C$_3$Ge$_3$PbSi$_5$ [P3m1], +0.75% uniaxial strain along [1-100]; r²SCAN; near-Fermi-level density of states (DOS, window half-width ≈ 0.4 eV) 0.087 states/eV per atom
Hf$_2$N$_3$Ti [Immm], +0.8% biaxial strain in the (001) plane; PBE; V/N 11 Å3/atom
GaInN$_2$ [P-4m2], +4.5% uniaxial strain along [001]; GFN1-xTB (tight binding); E(ε) − E(0) 6.445 meV atom⁻¹; uniaxial stress (+ tensile, − compressive) 3.197 GPa
GaInSSe, two-dimensional crystal, +1.5% biaxial strain in its plane; r²SCAN+D4; computed min. direct gap 1.796 eV
AsClCuSc [R3m]; r²SCAN+D3(BJ); average electron speed at the Fermi level 3.801 10⁵ m/s; spin polarization near E$_F$ 39.90 %; maximum local spin moment 0.226 μB
As$_6$GaIn$_5$ [Pm]; PET-OMAD-S (machine-learned potential); V/N 27 Å3/atom
CHf$_3$N$_3$Zr [Amm2]; PBE; near-Fermi-level density of states (DOS, window half-width ≈ 0.2 eV) 0.281 states/eV per atom
Co$_6$Ge$_5$SiZr [P6mm]; PBEsol; near-Fermi-level density of states (DOS, window half-width ≈ 0.4 eV) 0.701 states/eV per atom
MoSeTe, two-dimensional crystal, +2.4% biaxial strain in its plane; PBE (remark: without LO-TO splitting); highest-frequency Γ mode without LO–TO splitting 309 1/cm
RuS$_2$ [Pa-3], on the lattice of FeS2; PET-OMat-S (machine-learned potential) (remark: without LO-TO splitting); highest-frequency Γ mode without LO–TO splitting 506 1/cm
Ba2ZnMoO6 [Fm-3m], at 16 GPa; PET-MAD-S 1.6+D3(BJ) (machine-learned potential); V/N 12 Å3/atom
Ga$_2$GeMn$_2$ [P-4c2]; PBE; cell length a 5.877 Å; cell parameter along the c axis 8.753 Å
O$_6$SnSr$_2$Ti [I4/m], +3% uniaxial strain along [110]; SevenNet-0 (machine-learned potential); E(ε) − E(0) 7.190 meV atom⁻¹; uniaxial stress (+ tensile, − compressive) 5.764 GPa
N$_3$Sc$_2$Y [P-3m1]; PW91; V/N 13 Å3/atom
HfO$_4$Zr [P2$_1$/c]; PBE0@PBE; computed bandgap energy 6.4 eV
O$_4$TiZr [C2/m], -0.5% biaxial strain in the (001) plane; PBE (remark: doubtful); harmonic mean of the directional hole effective masses 2.124 m₀
AlSnSr [P6$_3$/mmc], on the lattice of SrGaSn; PBEsol; lowest optical-branch frequency at the BZ center (negative for an imaginary mode) 45.38 1/cm
HgTe [F-43m]; PBEsol; Voigt–Reuss–Hill shear modulus 14.02 GPa; polycrystalline Young's modulus (Hill) 37.88 GPa; total energy per atom referenced to the wurtzite (B4) structure -9.48 meV atom⁻¹; ν (Hill average) 0.351; longitudinal acoustic velocity (polycrystalline average) 2.793 km/s; shear sound speed (polycrystalline) 1.337 km/s; vs measured: shear modulus 14.7 GPa, Young's modulus 39.4 GPa (290 K, Hill average from single-crystal stiffnesses), Poisson's ratio 0.344 (isotropic average of measured elastic constants), longitudinal speed of sound 2.76 km/s (298 K)
AlAuPd$_6$ [P4/mmm]; rVV10; near-Fermi-level density of states (DOS, window half-width ≈ 0.2 eV) 0.912 states/eV per atom
Ga3AlP4 [Cm], +3% biaxial strain in the (001) plane; GW (G₀W₀@PBE); computed bandgap energy 1.8 eV
Pb$_3$S$_6$Sn$_2$Zn [P4mm], at 0.5 GPa; r²SCAN; V/N 25 Å3/atom
α-Bi2SeO5 [Aem2], -4.5% biaxial strain in the (100) plane; HSE06; computed bandgap energy 4.0 eV
N$_3$NbTa$_2$ [P-62m], -0.5% biaxial strain in the (0001) plane; PBE; V/N 11 Å3/atom
BeGeP$_2$ [R3m], on the lattice of BeGeAs2; PBE; near-Fermi-level density of states (DOS, window half-width ≈ 0.2 eV) 0.031 states/eV per atom